{"compound": "KSbS₂", "space_group": "P3̄m1", "experimental value": "KSbS2 (C2/c): band gap 1.67 eV (polycrystal, 300 K, database entry flagged as not calculated)", "method": "HSE06", "calculated band-gap energy [eV]": 1.3}
{"compound": "MgHfN₂", "space_group": "R3̄m", "system": "under uniaxial strain of -0.5% in the [0001] direction", "method": "PBEsol on HSE06 bands with spin–orbit coupling", "orientation-averaged electron mobility at room temperature [cm²/(V s)]": 292.0, "μn (∥ stress, 300 K) [cm²/(V s)]": 279.8, "μn (⊥ stress, avg., 300 K) [cm²/(V s)]": 298.0, "μp at room temperature (isotropic average) [cm²/(V s)]": 80.83, "μh along the stress axis at room temperature [cm²/(V s)]": 64.97, "average hole mobility perpendicular to the stress at room temperature [cm²/(V s)]": 88.76}
{"compound": "In₄Al₃P₆Bi", "space_group": "Cm", "method": "PBEsol", "mean atomic volume [A^3/atom]": 24}
{"compound": "Hf2V2CN3", "space_group": "Pmm2", "method": "OFR2", "net spin moment [μ_B/atom]": 0.2}
{"compound": "Cs₂Ag₂TiSe₄", "space_group": "C222", "method": "PBEsol", "heat of formation [eV per atom]": -1.0}
{"compound": "InGaPSb", "space_group": "Pmm2", "method": "r2SCAN", "heat of formation [eV per atom]": -0.3}
{"compound": "Cr5Pb", "space_group": "Cmmm", "system": "on the lattice of V5Pb", "method": "PBEsol", "remark": "doubtful", "lowest ω_opt(Γ) (< 0 if imaginary) [cm^-1]": 74.42}
{"compound": "NbWS₄", "space_group": "Amm2", "method": "BEEF-vdW", "calculated band-gap energy [eV]": 0.0}
{"compound": "W₂IrPt", "space_group": "Pmm2", "method": "vdW-DF-cx", "near-Fermi-level density of states (DOS, window half-width ≈ 0.2 eV) [states/eV per atom]": 0.481, "average vF [10⁵ m/s]": 5.525}
{"compound": "TaNb₃C₄", "space_group": "Pm3̄m", "method": "LDA", "mean atomic volume [A^3/atom]": 11}
{"compound": "HfAu₅", "space_group": "P6̄2m", "method": "r2SCAN", "bulk resistivity × MFP, c direction [10⁻¹⁶ Ω m²]": 9.026}
{"compound": "CaMgTl₂BrCl₅", "space_group": "P1", "method": "GW (G₀W₀@PBEsol)", "remark": "doubtful: the cells may differ in a second way, such as a distortion that only some of them made, so their differences needn't come from the stated change", "calculated band-gap energy [eV]": 5.4}